Q: What does r2SCAN+D4 give for NH4GeBr3 (No. 160)?
A: The volume is 20 Å³ per atom.

Q: What does PET-OMAD, quasi-harmonic to first order, on a structure that the potential relaxed and DFT didn't give for NaSr2Sn3 (Cmcm)?
A: The direction-averaged linear CTE at 300 K (MLIP) is 22.5 ×10⁻⁶ K⁻¹, the Grüneisen parameter γ at 300 K (MLIP) is 1.55, the thermal pressure coefficient at 300 K from a machine-learning potential is 1.92 MPa/K, the a-axis CTE at 300 K (MLIP) is 41.5 ×10⁻⁶ K⁻¹, the coefficient of thermal expansion in the b direction at 300 K calculated with a machine learning interatomic potential is 15.1 ×10⁻⁶ K⁻¹ and the αc (300 K, MLIP) is 10.8 ×10⁻⁶ K⁻¹.

Task: estimate the isotropic Eliashberg theory in PBEsol result for Ba2PtHg (No. 225).
Answer: isotropic Migdal–Eliashberg critical temperature 1.1 K

Q: What does r²SCAN give for α-osmium tetraphosphide (No. 14) (temperature: 300)?
A: The κL along the highest-κ direction at 300 K (r2SCAN, BTE) is 25.45 W/(m K), the κL (avg., isotopically pure, 300 K, r2SCAN-BTE) is 21.64 W/(m K), the r2SCAN BTE 4ph share of heat-carrying phonon scattering at T = 300 K is 2 % and the phonon mean free path at 50% cumulative lattice thermal conductivity at 300 K (BTE, r2SCAN) is 168.7 nm.

Q: What does r2SCAN+rVV10 give for Sr3Zr2O7 (I4/mmm)?
A: The formation enthalpy is -3.5 eV atom⁻¹.

Task: estimate the phonons alone in PBEsol, at 300 K result for BaCd (No. 221).
Answer: electron mean free path at 300 K 6.8 nm

Task: estimate the r²SCAN result for yttrium monoselenide (No. 194).
Answer: volume 24 Å³ per atom
When YSe (Fm-3m) is measured, the volume is 23.19 Å³/atom (diffraction).

Q: What does r²SCAN give for YNiSi (No. 109)?
A: The volume is 18 Å³ per atom.